monoclinic BeGeLi₂O₄ in Pc; r2SCANh; calculated lowest direct bandgap 6.46 eV; theoretical density 3.58 g/cm^3; decomposition energy (negative if stable) -26 meV atom⁻¹
dolomite-type B₂BaO₆Sn; r2SCANh; calculated lowest direct bandgap 5.84 eV; calculated electronic band gap Eg with SOC included 5.59 eV; theoretical density 4.84 g/cm^3; decomposition energy (negative if stable) -24 meV atom⁻¹
tetragonal Cu₂S₄TiZn in I4̄2m; HSE06 hybrid DFT; calculated lowest direct bandgap 1.87 eV
CsHgClF2 in I4/mcm; r2SCAN meta-GGA; calculated lowest direct bandgap 1.19 eV
monoclinic AgAuCs₂S₂ in C2/m; HSE06 hybrid DFT; calculated lowest direct bandgap 3.11 eV
monoclinic H₆O₂Si₂ in P2₁; HSE06 hybrid DFT; calculated lowest direct bandgap 7.05 eV
tetragonal Li₂Sn₅Zn in I4̄2d; r2SCAN meta-GGA; calculated lowest direct bandgap 0.67 eV
LiAlS2 in P41212; r2SCANh; calculated lowest direct bandgap 5.16 eV; theoretical density 1.99 g/cm^3; decomposition energy (negative if stable) 31 meV atom⁻¹
rhombohedral TlBiS₂ (thallium bismuth disulfide) in R3̄m; HSE06 hybrid DFT; calculated lowest direct bandgap 0.79 eV; vs observed: band gap 0.4 eV
orthorhombic ZrNI (zirconium nitride iodide) in Cmcm; HSE06 hybrid DFT; calculated lowest direct bandgap 2.65 eV
Hg3Se2Cl2 in I213; HSE06 hybrid DFT; calculated lowest direct bandgap 2.96 eV; vs observed: band gap 3.2 eV (diffuse reflectance)
Bi2CdMnO6 in R3; HSE06 hybrid DFT; calculated lowest direct bandgap 2.10 eV
orthorhombic O₃RuY in Pnma; r2SCAN+rVV10; calculated lowest direct bandgap 0.33 eV; vs observed: band gap 0.07 eV (temperature dependence of resistivity)
tetragonal BeLi₂O₁₂P₄ in P4̄2₁c; HSE06 hybrid DFT; calculated lowest direct bandgap 7.92 eV; theoretical density 2.52 g/cm^3; decomposition energy (negative if stable) 41 meV atom⁻¹
Re3Te4Br in P-1; HSE06 hybrid DFT; calculated lowest direct bandgap 1.27 eV
RbSc2SbS5 in C2/m; HSE06 hybrid DFT; calculated lowest direct bandgap 2.15 eV
hexagonal BiH₂ILi₆ in P6₃/mmc; HSE06 hybrid DFT; calculated lowest direct bandgap 2.04 eV
Si2O3ClF in R3m; HSE06 hybrid DFT; calculated lowest direct bandgap 7.59 eV
MoO(P2O7) in P1; r2SCANh; calculated lowest direct bandgap 3.01 eV; theoretical density 3.15 g/cm^3
trigonal Mg₂Mn₂O₉Ta₂ in P3̄c1; r2SCAN+U; calculated lowest direct bandgap 3.58 eV
orthorhombic CClLa₂N₃ in Cmmm; HSE06 hybrid DFT; calculated lowest direct bandgap 3.43 eV
orthorhombic Rb₂TiO₃ (rubidium metatitanate) in Cmcm; HSE06 hybrid DFT; calculated lowest direct bandgap 5.23 eV
NiCoTi2O6 in R3; r2SCAN+U; calculated lowest direct bandgap 2.77 eV
KLaAlF7 in P212121; r2SCANh; calculated lowest direct bandgap 8.79 eV; theoretical density 4.04 g/cm^3; decomposition energy (negative if stable) 21 meV atom⁻¹
orthorhombic Li₄TiO₄ (lithium orthotitanate) in Fmm2; r2SCANh; calculated lowest direct bandgap 6.27 eV; theoretical density 2.58 g/cm^3; decomposition energy (negative if stable) 44 meV atom⁻¹
orthorhombic F₄RaRb₂ in Pbam; HSE06 hybrid DFT; calculated lowest direct bandgap 7.34 eV
NaBC2O6 in C2221; HSE06 hybrid DFT; calculated lowest direct bandgap 8.06 eV
BeCl2 in P-3m1; HSE06 hybrid DFT; calculated lowest direct bandgap 7.60 eV
rhombohedral BaGa₂O₇Sb₂ in R32; HSE06 hybrid DFT; calculated lowest direct bandgap 4.65 eV
PH2Cl2 in R3m; r2SCAN+D4; calculated lowest direct bandgap 4.14 eV
monoclinic Fe₂LuO₄ in P2/m; r2SCAN+U+rVV10; calculated lowest direct bandgap 0.98 eV; vs observed: Fe2LuO4 (R-3m): band gap 0.5 eV (optical spectroscopy)
tetragonal TlInTe2 in I4/mcm; HSEsol; calculated lowest direct bandgap 0.94 eV; calculated electronic band gap Eg with SOC included 0.70 eV; theoretical density 7.47 g/cm^3; decomposition energy (negative if stable) -76 meV atom⁻¹; vs observed: band gap 0.86 eV (indirect)